Simulation summary

compound & space group & case & experimental value & theory & remark & result \\
\hline
aluminum (Al) & - & (001)-oriented surface, slab thickness = 6.1 Å & - & RPBE & doubtful & electronic DOS in a window of about ±0.2 eV centered on the Fermi energy 0.396 states/eV per atom \\
D023 hafnium trialuminide & - & Sc-for-Hf substitution, 1 in every 10 substituted & - & PBEsol & - & electronic DOS in a window of about ±0.4 eV centered on the Fermi energy 0.285 states/eV per atom \\
Hg2SeTe & P3m1 & (11-20) surface, 6.7 Å film & - & HSE06 & - & conduction band minimum below the vacuum level 3.99 eV \\
Ba3Sr3P4O16 & C2/m, monoclinic & N-for-O substitution (site 1 of 6), 1 in every 16 substituted & - & PBE & doubtful: it includes the strain energy of another functional's geometry & energy of substitution 5.14 eV \\
LaCuOTe & P4/nmm & (100) surface, 4.1 Å film & - & SevenNet-l3i5 (machine-learned potential) & - & surface energy 0.41 J/m2 \\
(110)-oriented zincblende zinc oxide surface & - & slab thickness = 8.1 Å & bulk ZnO (zinc blende, F-43m): band gap 3.27 eV & HSE06@PBE & - & calculated minimum direct band gap 2.895 eV \\
(001)-oriented RuRh surface & C2/m, monoclinic & slab thickness = 18.5 Å & - & PBE & - & average distance from each atom to its closest neighbor 2.647 Å; extent of the slab's atomic coordinates along the surface normal 17.13 Å; shortest interatomic distance d_min 2.587 Å \\
TiWTaC3 & Pm, monoclinic & neutral Ta-site vacancy (site 1 of 2), 24 atoms per supercell & - & PBE & - & electronic DOS in a window of about ±0.4 eV centered on the Fermi energy 0.330 states/eV per atom \\
RuCuAl4 & R-3m & (11-20) surface, 6.2 Å film & - & PBEsol & doubtful: it includes the strain energy of another functional's geometry & surface energy 1.51 J/m2 \\
cubic perovskite rubidium magnesium fluoride & Pm-3m, cubic & neutral Rb-site vacancy, 40 atoms per supercell & - & PBEsol & doubtful & total spin magnetic moment of the cell 0.177 μB; maximum local spin moment 0.008 μB \\
WVS4 & Pmmn & sheet, 1 layer & - & rev-vdW-DF2 & - & enthalpy of formation -0.92 eV atom⁻¹ \\
zinc-blende CdTe & F-43m & neutral Cd-on-Te antisite, 32-atom cell & - & r2SCAN & - & maximum local spin moment 0.145 μB \\
(001)-oriented Ti3Sn2Sb2 surface & C2/m, monoclinic & slab thickness = 16.1 Å & - & SevenNet-l3i5 (machine-learned potential) & - & surface energy 1.00 J/m2 \\
SnP & I4mm & (110) surface, 10.8 Å film & - & WC & doubtful & electronic DOS in a window of about ±0.2 eV centered on the Fermi energy 0.491 states/eV per atom \\
indium bismuthide (InBi) & - & thin (100)-oriented layer, ~10 Å thick, outermost Bi replaced by As & - & RPBE & - & workfunction 4.09 eV \\
K2NaNb3O9 & P3m1, trigonal & neutral O-site vacancy (site 3 of 3), 30 atoms per supercell & - & PBE & doubtful & total spin magnetic moment of the cell 0.241 μB; maximum local spin moment 0.039 μB \\
Sr3AsBr3 & Pm-3m & - & - & WC & - & me* 0.39 m₀ \\
LiSbSe2 & P21/m & - & - & r2SCAN & - & average volume per atom 24.7 Å³ per atom \\
GaAlP2 & R3m & neutral Al-on-P antisite (next to 1 Al and 3 Ga), 28-atom cell, from the pure elements & - & PBE & - & defect formation enthalpy ΔHf 3.45 eV \\
magnesium silver antimonide (MgAgSb) & I-4m2, tetragonal & neutral H in an interstitial position, biaxially strained by +1.2% in the (001) plane, cell of 24 atoms & - & PBEsol & - & electronic DOS in a window of about ±0.4 eV centered on the Fermi energy 0.182 states/eV per atom \\
Co7AuIn4 & P2/m & - & - & PBEsol & - & electronic DOS in a window of about ±0.4 eV centered on the Fermi energy 1.174 states/eV per atom; electron spin polarization in an energy window around EF -56.09 %; maximum local spin moment 1.916 μB \\
RuNiAl2 & P4/mmm, tetragonal & - & - & PBEsol & - & enthalpy of formation -0.69 eV atom⁻¹ \\
CdZn3S4 & P3m1, trigonal & - & Cd0.25Zn0.75S (alloy, P63mc): band gap 3.2 eV (film, optical absorption) & PBE & - & calculated energy band gap 1.50 eV \\
AgTaO3 & R-3c & - & AgTaO3 (R3c): volume 12.10 Å³/atom (diffraction) & PBEsol & - & average volume per atom 12.0 Å³ per atom \\
Ni3Zn3Ge2 & Pmm2 & Si substituting for Ge (site 1 of 2), 25% Si & - & r2SCAN & - & electronic DOS in a window of about ±0.4 eV centered on the Fermi energy 0.389 states/eV per atom \\
CaNiZnP2 & I-4m2, tetragonal & - & - & PBEsol & - & electronic DOS in a window of about ±0.4 eV centered on the Fermi energy 0.420 states/eV per atom \\
PtSb2 & P-3m1 & (10-10) surface, 13.8 Å film & - & PET-OMAD-S (machine-learned potential) & - & surface energy 0.83 J/m2 \\
(0001)-oriented ilmenite-type magnesium metastannate surface & R-3, rhombohedral & slab thickness = 18.8 Å & - & HSE06@PBE & - & ionisation energy 7.46 eV \\
4H-SiC & P63mc & (10-10) surface, 8.0 Å film, hydrogen-capped & - & PBE+D3 & - & conduction band minimum below the vacuum level 2.29 eV \\
Sn3GeSe8 & P2/m, monoclinic & - & - & r2SCAN+D3(BJ) & doubtful & me* 0.37 m₀ \\
(11-20)-oriented NbSiC2 surface & R3m, rhombohedral & slab thickness = 4.8 Å & - & PBEsol & - & electronic DOS in a window of about ±0.2 eV centered on the Fermi energy 0.265 states/eV per atom \\
fluorite-type cobalt disilicide & Fm-3m, cubic & Pd-for-Co substitution, doped with 25% palladium & - & TPSS & - & electronic DOS in a window of about ±0.4 eV centered on the Fermi energy 0.329 states/eV per atom \\